Measurements on unstrained CuGaO2 (R-3m) find a band gap of 2.55 eV (powder, optical absorption). When delafossite CuGaO2 (+2.25% shear deformation between [1-100] and [0001]) is calculated with evGW0@PBEsol, the calculated bandgap is 2.32 eV.
Experimentally, unstrained FePd3 (Pm-3m) has a band gap of 0 eV (a metal, no gap). We ran HISS on L12 FePd3 (Pm-3m) (-2.4% uniaxial strain along [110], other dimensions held) and found that its calculated bandgap is 0.00 eV.
When GaLuO3 (R3m) is calculated with HSE06 hybrid DFT, the calculated bandgap is 2.91 eV.
We ran HSE06 hybrid DFT on PbBeSSe (Cm) and found that its calculated bandgap is 1.23 eV.